Calculated properties

Formula, Space group, System, experimental value, Theory, Calculated band gap Eg [eV]
NbW3S3Se5, P3m1, (0001) plane strained biaxially by +2%, -, r2SCAN+rVV10, 0.00
NaLi2Rh3S6, R-3, -, -, mTASK, 1.61
InGaAl8As4P6, Pm, -, -, TPSS, 1.43
Pr2Zr2O5S2, I4/mmm, -, -, HSE06, 3.01
Rb6O2ClBr, Cmmm, -, -, LAK, 0.75
Al5PAs3Sb, Imm2, "Imm2 configuration, 20% heteroatomic pairs", -, PBEsol+D3(BJ), 0.93
Ba2TiSnO6 (barium titanium tin oxide), Fm-3m, (001) plane strained biaxially by -1.5%, -, WC, 3.12
Hf2N2Se, P63/mmc, "ε_biax = +1.6% in the (0001) plane, all other strains zero", -, DD-PBE0, 1.23
Cu3I2ClBr6, C2/m, on the lattice of Ag3I2ClBr6, -, PBEsol0, 1.29
LaCoPdSb2, P4/nmm, -, -, WC, 0.00
ZrPt6Cu, P4/mmm, at 4 GPa, -, PBEsol+SOC, 0.00
MgHg3S4 (magnesium mercury sulfide), R3m, "ε_biax = +2.4% in the (0001) plane, all other strains zero", -, GGA-PBEsol, 0.00
LaY2B6 (lanthanum yttrium boride), R-3m, -, -, HSEsol, 0.00
Zr6WPd intermetallic, I4/mmm, in the unit cell of Nb6WPd, -, AM05, 0.00
PtB, Cmcm, on the lattice of NiB, -, HSE06, 0.00
wurtzite cadmium(II) telluride, P63mc, sheared by +1.5% between the [0001] and [11-20] axes, "CdTe (P63mc): band gap = 1.47 eV (film, UV-Vis absorption)", HSE06, 1.53
Al4NP2As, Pm, in the unit cell of Ga4NP2As, -, HSE06, 0.44
NiIr2Se4, C2/m, -, -, HSE06, 0.00
PbMgPF, P4/nmm, -, -, HSE06, 1.19
TaZr2S2Se4, P3m1, -, -, LDA, 0.00
2H-tantalum(IV) selenide, P63/mmc, under uniaxial strain of -1.2% in the [1-100] direction, "unstrained TaSe2 (2H, P63/mmc): band gap = 0 eV (a metal, no gap)", HSE06+D3(BJ), 0.00
Al5Sc3 intermetallic, Cmmm, in the unit cell of Mg5Sc3, -, HSE06, 0.00
Au2GaSb2 (gold gallium antimonide), Cmc21, -, -, HSE06, 0.00
NiV2S4, C2/m, on the lattice of NiAl2S4, -, PBEsol+SOC, 0.00